First-principles data

PET-MAD-S 1.6 (machine-learned potential) predicts that LaAgSb₂ (space group P4/nmm) has an average volume per atom of 27 Å^3/atom.
r2SCAN+rVV10 gives B1 PbSe an average volume per atom of 29 Å^3/atom. When PbSe (Fm-3m) is measured, the volume is 28.71 Å³/atom (diffraction).